Task: estimate the DFT-r2SCAN result for AgO5PTc in Pna2_1, No. 33.
Answer: heat of formation -1.6 eV/atom

Q: What does DFT-r2SCAN give for CuLaS3Sn in P2_1/m, No. 11?
A: The ion-clamped dielectric constant (r²SCAN) is 9.86.

Task: estimate the DFT-HSE06 result for Cl6H4N2Si3 in P1, No. 1.
Answer: computed smallest direct gap 6.99 eV

Q: What does r²SCAN+U give for Co3O4 in Fdd2, No. 43?
A: The computed energy band gap is 1.2 eV.

Task: estimate the DFT-r2SCAN result for BaLi2O4 in I-42d, No. 122.
Answer: mean atomic volume 14 A^3/atom

Task: estimate the DFT-r2SCAN result for AsMn2TeTl in P4mm, No. 99.
Answer: volumetric mass density 5.72 g/cm3 and cohesive energy of the solid 3.15 eV/atom

Task: estimate the DFT-r2SCAN result for Al7Pt2Rh4 in P-1, No. 2.
Answer: heat of formation -1.1 eV/atom

Task: estimate the DFT-PBE result for Cl6CsNb in P-31c, No. 163.
Answer: heat of formation -1.6 eV/atom

Q: What does DFT-PBE give for AgBa2O6Te in I4/m, No. 87?
A: The volumetric mass density is 6.57 g/cm3, the E_compound − E_competing phases is 23 meV/atom, the cohesive energy of the solid is 4.40 eV/atom and the density of states at the Fermi level is 0.20 per eV per atom.

Q: What does DFT-HSE06 give for Cl5ISn2Sr in Ama2, No. 40?
A: The computed smallest direct gap is 3.45 eV.

Q: What does DFT-HSE06 give for cubic Li2S?
A: The net spin moment is 0.0 μB per atom.

Q: What does r²SCAN+rVV10 give for BrZr in P4/nmm, No. 129?
A: The volumetric mass density is 5.91 g/cm3, the E_compound − E_competing phases is 287 meV/atom and the cohesive energy of the solid is 4.63 eV/atom.

Task: estimate the HSE06+D3 result for α-HgS.
Answer: net spin moment 0.0 μB per atom

Q: What does DFT-PBEsol give for Al2Ba2LaNbO9 in P-3m1, No. 164 (compare: mixture)?
A: The GGA-PBEsol bandgap Eg is 2.95 eV.

Task: estimate the r²SCAN+rVV10 result for Cl3OU in P4_2/mnm, No. 136.
Answer: maximum local moment m_max 0.91 μB, magnetisation μ0M 0.00 T and magnetic energy difference ΔE = E_other − EFM (lowest-energy other order) -8 meV per magnetic atom

Q: What does DFT-r2SCAN give for Ruddlesden–Popper Sr3Ti2O7 in I4/mmm?
A: The heat of formation is -3.4 eV/atom.

Task: estimate the PBEsol+DMFT at 600 K, paramagnetic result for CaMnTe3V in P-6m2, No. 187 (double counting: following, kelvin: 600).
Answer: PM-phase electronic gap within DMFT 0.7 eV, max. long-lived local moment mz (DMFT, PM phase) 4.8 μB and largest DMFT instantaneous local moment m_inst along the spin quantisation axis 4.80 μB

Q: What does r²SCAN linear response, mean field give for Cl5MnRb2 in P4/mmm, No. 123?
A: The mean-field T_N from linear-response exchange constants is 251 K.

Task: estimate the DFT-HSE06 result for BrCu3S3Te in R3m, No. 160.
Answer: computed smallest direct gap 1.96 eV

Task: estimate the DFT-PBE result for KAlSiS4 in I-4.
Answer: net spin moment 0.0 μB per atom

Task: estimate the r²SCAN+rVV10 result for CrNaS2 in Fd-3m, No. 227.
Answer: maximum local moment m_max 2.84 μB, magnetisation μ0M 0.50 T and magnetic energy difference ΔE = E_other − EFM (lowest-energy other order) 19 meV per magnetic atom
In the lab, CrNaS2 (R-3m) shows an ordered moment of 2.48 μB (for Cr, powder neutron diffraction).

Task: estimate the DFT-r2SCAN result for Li2CaTiO4 in Pmn21.
Answer: volumetric mass density 2.92 g/cm3, E_compound − E_competing phases 31 meV/atom and cohesive energy of the solid 5.59 eV/atom

Task: estimate the r²SCAN+U result for AuF7V in P1, No. 1.
Answer: maximum local moment m_max 0.32 μB, magnetisation μ0M 0.00 T and magnetic energy difference ΔE = E_other − EFM (lowest-energy other order) -21.1 meV per magnetic atom

Q: What does DFT (LDA) give for Cl6Cs2KSc in Fm-3m, No. 225?
A: The net spin moment is 0.0 μB per atom.

Q: What does DFT-r2SCAN give for C4N4PtTl2 in P-1, No. 2?
A: The volumetric mass density is 5.69 g/cm3 and the cohesive energy of the solid is 5.26 eV/atom.
Measurements on C4N4PtTl2 (phase not stated) find a density of 5.44 g/cm³ (single crystal, X-ray density from cell volume, orthorhombic, X-ray diffraction).

Q: What does DFT-r2SCAN give for C4CdHgN4 in P-43m, No. 215?
A: The B0 is 37 GPa.

Task: estimate the AFQMC on cohesion (with the RPA's size correction) result for Be3As2 in I-42d.
Answer: AFQMC cohesive energy 3.47 eV/atom and relative correlation contribution to the cohesive energy 39 %

Task: estimate the DFT-r2SCAN result for L12 Pt3Sc in Pm-3m, No. 221.
Answer: heat of formation -1.1 eV/atom
As measured, it has a formation enthalpy of -380 kJ/mol.

Task: estimate the r²SCAN+rVV10 result for F6RuTl in R-3, No. 148.
Answer: net spin moment 0.0 μB per atom

Q: What does r²SCAN+U give for CrF3Na in C2/c, No. 15?
A: The heat of formation is -2.8 eV/atom.

Task: estimate the DFT-r2SCAN result for CdB2O4 in C2.
Answer: mean atomic volume 9 A^3/atom

Q: What does DFT-PBE give for CaSnZn in P6_3mc, No. 186?
A: The heat of formation is -0.5 eV/atom.